[DFT-PBEsol] strontium titanium iron oxide Sr2TiFeO6 in Fm-3m, in the Sr2RuFeO6 lattice (remark: doubtful): polycrystalline P-wave velocity = 7.325 km s⁻¹, transverse acoustic velocity vT in polycrystalline form = 4.336 km s⁻¹, ΘD (elastic) = 632.1 K
[PET-MAD-S 1.6 (machine-learned potential)] tungsten titanium nitride WTi3N4 in P-3m1: Voigt–Reuss–Hill shear modulus = 181.8 GPa, E_VRH = 449.8 GPa, elastic constant C11 = 471.6 GPa, elastic constant C12 = 117.5 GPa, elastic constant C13 = 215.4 GPa, elastic constant C33 = 571.3 GPa
[DFT (LDA)] Ag2MnSn in Fm-3m: magnetic moment = 1.00 μB/atom
[SevenNet-0 (machine-learned potential)] GaAs (gallium arsenide), uniaxial [110] strain of +3%: V/N = 24.1 A^3/atom [experimental value: unstrained GaAs (F-43m): volume = 22.59 Å³/atom (diffraction)]